DFT results

crystal & space group & case & functional & calculated electronic band gap [eV] & experiment \\
\hline
NbSi & P2_13 & (001) slab, 5.0 Å slab & HSE06 & 0.00 & - \\
Sn2Ir & Fm-3m & (311) slab, 3.8 Å slab & HSEsol & 0.00 & bulk Sn2Ir (Fm-3m): band gap 0 eV (a metal, no gap) \\
Nb2PdS6 & C2/m & 2D slab, layer number N = 1 & r2SCAN+D3(BJ) & 0.00 & - \\
PtYbGe & Pnma & (010) slab, 8.7 Å slab & r²SCAN & 0.00 & bulk PtYbGe (Pnma): band gap 0 eV (a metal, no gap) \\
Bi2Mg2Sr & C2/m & (100) slab, 9.8 Å slab & HSE06 & 0.00 & - \\
CdZnBaCs2S4 & Cm & - & MS-B86bl & 2.54 & - \\
gadolinium pyrogermanate & C2/m & (110) slab, 11.1 Å slab & HSEsol & 5.14 & - \\
InCuSrSe3 & P2_1/m & (001) slab, 17.0 Å slab & HSE12 & 1.36 & - \\